formula	space group	system	expt.	method	calculated minimum direct energy gap [eV]
AlGaIn2N4	Pm	-	-	r2SCAN	1.292
Ga2SeS	P-6m2	-	-	rev-vdW-DF2	0.815
ScAlO3	R3c	+3% biaxial strain in the (0001) plane	-	HSEsol	6.303
MgZnO2	P4/mmm	+2% uniaxial strain along [100], other dimensions held	MgZnO2 (alloy, P63mc): band gap = 4.5 eV (film)	HSE06	4.699